Simulation summary

AgCuV2O6 (#63); PBE+U; volume per atom 10.5 A^3/atom
Ga2AlBN4 (P3m1); GGA-PBEsol; volume per atom 9.8 A^3/atom
ordered Ga0.5Al0.5P0.5Sb0.5 (#25), -2% biaxial strain in the (010) plane; PET-OMat-S+D3(BJ) (machine-learned potential); volume per atom 23.6 A^3/atom
MnCoNi2 (#47), +1.5% uniaxial strain along [010]; PET-OMat-S (machine-learned potential); volume per atom 11.4 A^3/atom
NaCl-type ZnS; PET-MAD-S 1.6 (machine-learned potential); volume per atom 16.2 A^3/atom; vs lab value: ZnS (10-layer polytype, P63mc): volume = 19.76 Å³/atom (diffraction)
antifluorite Mg2Sn (#225); GGA-PBE; volume per atom 26.3 A^3/atom; vs lab value: volume = 25.80 Å³/atom (diffraction)
willemite-II Si3N4; SevenNet-l3i5+D3(BJ) (machine-learned potential); volume per atom 9.6 A^3/atom; vs lab value: Si3N4 (P63/m): volume = 10.39 Å³/atom (200 K, diffraction)
MnFe2Si (#166), -0.75% biaxial strain in the (11-20) plane; MACE-MPA-0 (machine-learned potential); volume per atom 10.7 A^3/atom; vs lab value: unstrained MnFe2Si (Fm-3m): volume = 10.92 Å³/atom (diffraction)